Task: estimate the HSE06 result for Zn5Sc3 [Cmmm].
Answer: theoretical band gap 0.00 eV

Q: What does QSGW give for Br (bromine) [Cmce]?
A: The theoretical band gap is 4.28 eV.

Q: What does PBEsol give for Cs3AsO2S2 [Imm2]?
A: The theoretical band gap is 2.85 eV.

Task: estimate the GW (G0W0 from r2SCAN) result for La3NbO7 [Pnma] (+1.2% biaxial strain in the (100) plane).
Answer: theoretical band gap 4.81 eV
When unstrained La3NbO7 (phase not stated) is measured, the band gap is 3.9 eV (powder).

Task: estimate the PBE0 result for AlGa3Te3Se [Cm] (-0.5% biaxial strain in the (001) plane).
Answer: theoretical band gap 2.11 eV

Q: What does HSE06 give for TiWPt<sub>2</sub>Al<sub>4</sub> [Pmm2] ((001) plane strained biaxially by -3%, remaining dimensions unchanged)?
A: The theoretical band gap is 0.00 eV.

Q: What does HSE06 give for 2H-WTe2 [P63/mmc]?
A: The theoretical band gap is 1.26 eV.
In the lab, WTe2 (1T' monolayer, Pmn21) shows a band gap of 0.06 eV (monolayer, film, ARPES).

Task: estimate the LDA result for In<sub>3</sub>Al<sub>2</sub>Sb<sub>2</sub>As<sub>3</sub> [Imm2] ((010)-plane biaxial strain: +3%).
Answer: theoretical band gap 0.00 eV

Task: estimate the PBEsol result for Ti<sub>4</sub>Ni<sub>3</sub> [P6/mmm].
Answer: theoretical band gap 0.00 eV

Task: estimate the HSE06+D3 result for 1T-hafnium disulfide [P-3m1] (+1% uniaxial strain parallel to [0001]).
Answer: theoretical band gap 1.97 eV
When unstrained HfS2 (P-3m1) is measured, the band gap is 1.7 eV.

Q: What does r2SCAN+rVV10 give for ScBN2 [P21/m]?
A: The theoretical band gap is 0.00 eV.

Task: estimate the AM05 result for Ba<sub>2</sub>CuO<sub>2</sub>ClBr [I4mm].
Answer: theoretical band gap 0.00 eV

Q: What does PBEsol give for MnFe5Ni [R3m] (remark: doubtful)?
A: The theoretical band gap is 0.00 eV.

Q: What does LDA give for C<sub>20</sub>H<sub>10</sub>N<sub>2</sub> [P-1] (6 GPa)?
A: The theoretical band gap is 0.54 eV.

Q: What does r2SCAN give for InSeCl (indium selenide chloride) [Pmmn]?
A: The theoretical band gap is 1.31 eV.

Q: What does mBJ give for GeMg<sub>4</sub>O<sub>5</sub> [I4/mmm] (20 GPa)?
A: The theoretical band gap is 0.00 eV.

Task: estimate the r2SCAN result for CoNi<sub>2</sub>AuIn<sub>2</sub> [P-4m2] (remark: not the ground state).
Answer: theoretical band gap 0.00 eV

Q: What does HSE06 give for Sc<sub>4</sub>Pd<sub>3</sub>Au [Pm]?
A: The theoretical band gap is 0.00 eV.

Q: What does LDA give for KBa<sub>2</sub>BiO<sub>5</sub> [Immm] ((010)-plane biaxial strain: -1.5%)?
A: The theoretical band gap is 1.74 eV.

Q: What does HISS+SOC give for La<sub>3</sub>In<sub>2</sub>Ga [P-3m1] ((11-20)-plane biaxial strain: +0.8%)?
A: The theoretical band gap is 0.00 eV.

Task: estimate the WC result for RuAsP [P2/m].
Answer: theoretical band gap 0.15 eV
Experiment gives RuAsP (phase not stated) a band gap of 0.8 eV.

Task: estimate the r2SCAN result for CdHg<sub>3</sub>S<sub>4</sub> [P-43m] ((110)-plane biaxial strain: -1.5%).
Answer: theoretical band gap 0.19 eV

Task: estimate the vdW-DF result for ZrPt6Ag [P4/mmm] (+2.4% biaxial strain in the (001) plane, other dimensions held).
Answer: theoretical band gap 0.00 eV

Q: What does HSE06 give for Cs<sub>4</sub>RbKBi<sub>2</sub> [P-6]?
A: The theoretical band gap is 0.41 eV.